Simulation summary

Q: What does DFT (LDA) give for ordered Ge<sub>1.5</sub>Si<sub>1.5</sub>N<sub>4</sub> (space group C2, No. 5) (sheared by +4.5% between the [010] and [001] axes) (remark: doubtful)?
A: The orientationally averaged effective hole mass (harmonic average) is 1.243 m₀.

Q: What does GFN1-xTB (tight binding) give for GaAlP2 (space group P-4m2)?
A: The cell volume per atom is 21.9 A^3/atom.

Q: What does DFT-r2SCAN give for LiNbF<sub>3</sub> (space group P6<sub>3</sub>/mmc, No. 194)?
A: The cell volume per atom is 17.6 A^3/atom.

Task: estimate the DFT-r2SCAN result for Na<sub>2</sub>La<sub>2</sub>Si<sub>3</sub>O<sub>10</sub> (space group I4/mmm, No. 139).
Answer: cell volume per atom 10.7 A^3/atom

Task: estimate the PBE+D3(BJ) result for MoReSe4 (space group P-6m2).
Answer: lattice parameter along the a axis 3.256 Å, cell length c 12.64 Å, theoretical density 8.559 g cm⁻³ and mean nearest-neighbour (NN) spacing 2.525 Å

Task: estimate the PET-OMat-S (machine-learned potential) result for a 2D form of WSe<sub>2</sub> (biaxial strain ε<sub>∥</sub> = +3%).
Answer: energy difference ΔE with respect to the unstrained lattice 23.73 meV per atom and average in-plane stress σ<sub>2D</sub> (+ tensile, − compressive) 3.798 N/m

In the lab, GeHfO4 (I41/a) shows a volume of 10.34 Å³/atom (diffraction).
Q: What does r²SCAN+rVV10 give for GeHfO<sub>4</sub> (space group P-3m1, No. 164) (P3m1 ordering, 25% unlike pairs)?
A: The cell volume per atom is 24.7 A^3/atom.

Q: What does DFT-PBEsol give for Li2ZnTiH8 (space group P-1) (+3% uniaxial strain along [001], other dimensions held) (remark: doubtful)?
A: The electron effective mass m* is 1.37 m₀.

Task: estimate the DFT-HSE06 result for ScAlSi<sub>2</sub>O<sub>7</sub> (space group C2, No. 5).
Answer: computed E<sub>g</sub> (direct) 6.544 eV

Task: estimate the DFT-PBE result for Cu2GaAlO4 (space group P-3m1).
Answer: formation energy per atom -1.66 eV per atom

Q: What does DFT-r2SCAN give for FeBF<sub>5</sub> (space group P4/n, No. 85)?
A: The net spin moment is 0.00 μ_B/atom.

Task: estimate the DFT-r2SCAN result for TlAg3Se2 (space group C2/m) (-2.4% biaxial strain in the (001) plane).
Answer: lattice parameter along the a axis 16.10 Å, lattice parameter b 4.226 Å, cell length c 9.108 Å, theoretical density 8.022 g cm⁻³, mean nearest-neighbour (NN) spacing 2.758 Å and d<sub>min</sub>(Se–first shell) 2.597 Å

Q: What does SCAN give for NbW<sub>2</sub>Mo (space group Pm, No. 6)?
A: The computed band gap is 0.00 eV.

Q: What does PBE+D3(BJ) give for ordered AlSe<sub>0.5</sub>S<sub>0.5</sub> (space group P3m1, No. 156)?
A: The cell volume per atom is 23.0 A^3/atom.

When unstrained CoAl (Pm-3m) is measured, the density is 6.07 g/cm³ (pycnometric).
Q: What does DFT-PBEsol give for B2 CoAl (space group Pm-3m, No. 221) (ε_[001] = +1.5%, uniaxial)?
A: The theoretical density is 6.308 g cm⁻³, the mean nearest-neighbour (NN) spacing is 2.449 Å, the d<sub>min</sub>(Al–first shell) is 2.449 Å, the longest Al bond length in the first coordination shell is 2.449 Å and the average Poisson strain is -0.450 %.

Task: estimate the LAK result for In6P5As (space group C222).
Answer: computed E<sub>g</sub> (direct) 1.483 eV